We ran r2SCAN on GaNb3O9 (Pmc21) and found that its static k value is 34.2. Measurements on BaTa2O6 (phase not stated) find a static permittivity of 22 (film, sputtered). We ran HSE06 on trigonal BaTa2O6 (P-31m) and found that its static k value is 15.4. In experiments on MgGeO3 (Pbca), the static permittivity is 6.8 (polycrystal, microwave dielectric measurement). We ran HSE06 on ilmenite-type MgGeO3 (R-3) and found that its static k value is 10.3. When LaLuO3 (Pnma) is measured, the static permittivity is 22 (perovskite, single crystal). When orthorhombic LaLuO3 (Pnma) is calculated with r2SCAN, the static k value is 32.3. As measured, Hf0.5Ti0.5O2 (phase not stated) has a static permittivity of 34.6 (ceramic, furnace-cooled (low) form). We ran r2SCAN on orthorhombic ordered Hf0.5Ti0.5O2 (P21212) and found that its static k value is 62.4. Experiment gives Bi4Si3O12 (I-43d) a static permittivity of 13.7 (eulytite, single crystal, 298 K). We ran r2SCAN on Bi4Si3O12 (I-43d) and found that its static k value is 15.6. We ran r2SCAN on monoclinic LaYO2(O2) (Cm) and found that its static k value is 14.2. We ran HSE06 on Er2GeO5 (C2/c) and found that its static k value is 9.2.